Computed values

crystal & space group & system & method & remark & result & measured \\
\hline
trigonal ordered Hg0.5Mg0.5S & P3m1 & -1% uniaxial strain parallel to [0001] & DFT-PBE & - & E_strained − E_unstrained 0.517 meV/atom; uniaxial stress (tension positive) -0.636 GPa & - \\
CuPt-ordered InAs0.5Sb0.5 & - & - & DFT (LDA) & - & lattice parameter a 4.399 Å; c-axis length 21.58 Å; mass per unit volume 5.873 g cm⁻³; mean distance to the closest neighbouring atom 2.651 Å & - \\
MgCuO2 & P4mm & - & DFT (LDA) & doubtful: it relaxed to a cell whose proportions differ from the given one's by over 8% & formation energy from the elements -1.64 eV per atom & - \\
rhombohedral CGeSnV & R3m & - & vdW-DF-cx & - & DOS near EF (about ±0.2 eV) 0.592 states/eV per atom; Fermi-surface average of vF 5.051 10⁵ m/s & - \\
hexagonal ordered W0.5Mo0.5S2 & P-6m2 & biaxially strained by +1.2% in the (0001) plane & HSE06@PBE & - & computed electronic band gap 1.27 eV & unstrained W0.5Mo0.5S2 (alloy, P63/mmc): band gap 1.4 eV (photoluminescence at ambient conditions) \\
monoclinic MoS8TiZr2 & P2/m & -1% uniaxial strain parallel to [100] & rev-vdW-DF2 & - & cell volume per atom 19.9 Å3/atom & - \\
wurtzite GaP & P63mc & -0.8% uniaxial strain along [0001] & MACE-MPA-0 (machine-learned potential) & - & E_strained − E_unstrained 0.714 meV/atom; uniaxial stress (tension positive) -1.369 GPa & - \\
trigonal ReSe4Sn & P-3m1 & - & PBE+D3(BJ) & - & DOS near EF (about ±0.4 eV) 0.500 states/eV per atom & - \\
tetragonal ordered LiFeP0.5As0.5 & P4mm & - & DFT-PBEsol & - & cell volume per atom 13.7 Å3/atom & - \\
hexagonal InNTi2 & P63/mmc & - & DFT (LDA) & - & lattice parameter a 3.028 Å; c-axis length 13.74 Å; mass per unit volume 6.837 g cm⁻³; mean distance to the closest neighbouring atom 2.276 Å; shortest N nearest-neighbour distance 2.060 Å; longest N–neighbour distance in the first coordination sphere 2.060 Å & a = 3.077, c = 14.021 Å (powder, X-ray diffraction), density 6.54 g/cm³ (hexagonal, X-ray density) \\
Cd2Zn2S3Se & R3m & - & Stillinger-Weber (force field) & - & cell volume per atom 22.8 Å3/atom & - \\
trigonal ordered In0.5Ga0.5VO4 & P-3m1 & - & DFT-r2SCAN & - & highest spin magnetic moment among all atomic sites 0.000 μ_B & - \\
orthorhombic ordered NiGe0.5Si0.5 & Pmc21 & - & WC & - & DOS near EF (about ±0.2 eV) 0.283 states/eV per atom & - \\
ZrOS & F-43m & - & DFT-r2SCAN & - & softest optical mode frequency at q = 0 (negative if unstable) 49.69 cm-1 & - \\
rhombohedral C3NbTa2V & R3m & under 15 GPa & DFT-PBEsol & - & lattice parameter a 3.033 Å; c-axis length 29.06 Å; mass per unit volume 11.66 g cm⁻³; mean distance to the closest neighbouring atom 2.112 Å; shortest V nearest-neighbour distance 1.996 Å; longest V–neighbour distance in the first coordination sphere 1.996 Å & - \\
trigonal ordered In0.25Ga0.75Se & P3m1 & - & PBE+D3(BJ) & - & formation energy from the elements -0.52 eV per atom & - \\
cubic ordered Zn0.25Cd0.75O & P-43m & +2.25% uniaxial strain parallel to [001] & r2SCAN+D4 & - & computed electronic band gap 0.16 eV & unstrained Zn0.25Cd0.75O (alloy, Fm-3m): optical gap 2.8 eV \\
orthorhombic Co2NbNiSi2 & Pmn21 & - & DFT-PBEsol & - & DOS near EF (about ±0.4 eV) 0.732 states/eV per atom & - \\
orthorhombic In3Pd & Immm & - & MACE-MPA-0 (machine-learned potential) & - & formation energy from the elements -0.25 eV per atom & - \\
rhombohedral AlBi2O6Sc & R3 & - & RPBE & doubtful: it includes the strain energy of another functional's geometry & formation energy from the elements -2.00 eV per atom & - \\
orthorhombic IrMo4Pt3 & Pmm2 & biaxially strained by -2.25% in the (001) plane & DFT (LDA) & doubtful & E_strained − E_unstrained 32.80 meV/atom & - \\
hexagonal ReS8W3 & P-6m2 & under 1.5 GPa & PBE+D3(BJ) & - & lattice parameter a 3.138 Å; c-axis length 23.73 Å; mass per unit volume 8.162 g cm⁻³; mean distance to the closest neighbouring atom 2.400 Å; mean distance d_avg of the 6 nearest atoms from the W site 2.403 Å & - \\
cubic titanium orthosilicate (TiSiO4) & F-43m & - & RPBE & - & cell volume per atom 21.3 Å3/atom & - \\
trigonal As2Ga3Sb & P3m1 & - & PET-MAD-S 1.6 (machine-learned potential) & - & cell volume per atom 24.8 Å3/atom & - \\
Ge3Si3N8 & R3 & +3% shear strain between [0001] and [11-20] & HSE06@PBE & - & computed smallest valence-to-conduction band gap at the same k-point 4.669 eV & - \\
rhombohedral LaSm & R-3m & -0.75% uniaxial strain parallel to [1-100] & DFT-PBE & - & cell volume per atom 37.0 Å3/atom & - \\
NiAs-type niobium monosulfide & P63/mmc & - & SevenNet-0 (machine-learned potential) & - & cell volume per atom 15.9 Å3/atom & volume 15.42 Å³/atom (diffraction) \\
cubic hafnium silicate (HfSiO4) & F-43m & - & DFT-PBE & - & cell volume per atom 23.0 Å3/atom & HfSiO4 (I41/amd): volume 10.73 Å³/atom (diffraction) \\
CuPt-ordered GaP0.5As0.5 & - & +2% uniaxial strain parallel to [11-20] & GFN1-xTB (tight binding) & - & cell volume per atom 23.4 Å3/atom & - \\
epsilon-Cu3Sn & Pmmn & - & PET-OMAD-S (machine-learned potential) & - & cell volume per atom 13.8 Å3/atom & volume 14.05 Å³/atom (diffraction) \\
tetragonal Ge3HfNb2O9 & P4mm & - & DFT-HSE06 & - & computed electronic band gap 0.00 eV & - \\
cubic AgMg & Pm-3m & fixed YAg cell & DFT-r2SCAN & - & mean distance to the closest neighbouring atom 3.142 Å; mean distance d_avg of the 8 nearest atoms from the Mg site 3.142 Å & - \\